- RbCrS2O8 (No. 147): CHGNet 0.3.0 (machine-learned potential) (remark: without LO-TO splitting) maximum zone-center phonon frequency (no LO-TO splitting) 1126 1/cm
- Hf4SnS9Se (No. 156), external pressure of 8 GPa: r²SCAN+D3(BJ) harmonic mean of the directional hole effective masses 0.364 mₑ
- V5S8 (No. 12), (100)-plane biaxial strain: +1.5%: MACE-MPA-0 (machine-learned potential) volume per atom 17 Å^3/atom
- In4AlAs3Sb2 (Imm2): MS0 calculated E_gap 0.0 eV
- RbKAuAs (No. 11): HSE06 volumetric mass density 5.168 g/cm³, mean nearest-neighbour (NN) spacing 2.986 Å, lattice parameter a 6.301 Å, cell length b 6.428 Å, cell parameter along the c axis 6.567 Å, conventional-cell β 106.7 deg
- BaScP2O8 (No. 164): PBEsol+SOC density of states within about 0.4 eV of the Fermi energy 0.659 states/eV per atom
- Ti4Al3 (P6/mmm), -1% uniaxial strain along [11-20]: SevenNet-0 (machine-learned potential) volume per atom 17 Å^3/atom
- ZnGaAsS (No. 160): r²SCAN+D3(BJ)-ATM volume per atom 21 Å^3/atom
- HoY2O4I (No. 123), using the HoBi2O4I cell parameters: PBEsol+SOC magnetic moment per atom 0.5 μB/atom
- α-PbO2-type GeO2 (No. 60): MS-B86bl volume per atom 9 Å^3/atom; vs experimental value: GeO2 (P42/mnm): volume 9.22 Å³/atom (diffraction)
- Re5Ga (No. 65): PBEsol volume per atom 15 Å^3/atom
- VNi2Ga (No. 11): SevenNet-l3i5 (machine-learned potential) (remark: without LO-TO splitting) maximum zone-center phonon frequency (no LO-TO splitting) 265 1/cm
- C7H6ClN3O4S2 (No. 1), (001)-plane biaxial strain: +0.5%: rVV10 calculated min. direct gap 3.337 eV
- SrNiCuSi (No. 160): LDA density of states within about 0.2 eV of the Fermi energy 0.465 states/eV per atom, average band velocity magnitude at EF 5.578 10⁵ m/s
- ZnTiGa2 (P4/mmm), on the lattice of MgTiGa2: PBEsol Debye temperature derived from elastic moduli 369.0 K
- CuLaPd (No. 189): optPBE-vdW formation energy from the elements -0.6 eV per atom
- Ni2CuIn5 (No. 44), external pressure of 8 GPa: r²SCAN (remark: doubtful: the k-mesh, or the interpolation on it, may be too coarse) lattice parameter a 2.997 Å, cell length b 4.184 Å
- FeCoPI, 2D form, biaxially strained in plane by +2%: r²SCAN (remark: doubtful) electron work function 3.1 eV
- HfPd (No. 129), (110)-plane biaxial strain: -3%: r²SCAN lattice parameter a 3.390 Å, cell parameter along the c axis 6.090 Å, volumetric mass density 13.54 g/cm³, mean nearest-neighbour (NN) spacing 2.669 Å, minimum distance from Hf to its nearest neighbors 2.669 Å, first-shell Hf bond distance (max.) 3.390 Å
- ordered In0.625Ga0.375Se0.875S0.125 (No. 156), (0001)-plane biaxial strain: +1.6%: HSE06+D3 volume per atom 28 Å^3/atom
- RuIrCo (No. 156), external pressure of 12 GPa: BEEF-vdW (remark: doubtful) volume per atom 13 Å^3/atom
- BaCu2SiSe4 (I222), +1.6% uniaxial strain along [100]: r²SCAN calculated E_gap 0.9 eV; vs experimental value: unstrained BaCu2SiSe4 (trigonal): band gap 2.62 eV (single crystal)
- MgGa2GeN4 (Pmm2): PBEsol Debye temperature derived from elastic moduli 605.1 K
- K2CdGeTe4 (No. 121): MACE-MPA-0 (machine-learned potential) Voigt–Reuss–Hill shear modulus 6.30 GPa, Hill Young's modulus EH 16.57 GPa, second-order elastic constant C11 20.24 GPa, second-order elastic constant C12 11.16 GPa, second-order elastic constant C13 6.72 GPa, second-order elastic constant C33 51.67 GPa
- Ta3Ru (Pm-3n): PET-OMat-S (machine-learned potential) formation energy from the elements -0.2 eV per atom
- LaY5Sc2O12 (No. 1): HSE06+BSE reflectance at 589 nm 12.04 %, index of refraction n for 589 nm light 2.063
- CoGeF4 (No. 15), external pressure of 3 GPa: PBEsol magnetic moment per atom 0.5 μB/atom
- In5C3As (No. 186): SOGGA11 volume per atom 20 Å^3/atom
- In3AlGa2P3Sb3 (No. 157), ordered P31m structure with 33% unlike-atom pairs: HSEsol calculated E_gap 0.5 eV
- L12 Ni3Sn (Pm-3m), -0.5% biaxial strain in the (001) plane: PBEsol+SOC (remark: doubtful: the average over energy may be far from the value at the Fermi level itself, and can even change the other way) density of states within about 0.2 eV of the Fermi energy 0.696 states/eV per atom
- ordered LaSb0.8As0.2 (No. 71): SevenNet-0 (machine-learned potential) volume per atom 34 Å^3/atom
- Sc4RuIr (I422), at 4 GPa: rev-vdW-DF2 volume per atom 19 Å^3/atom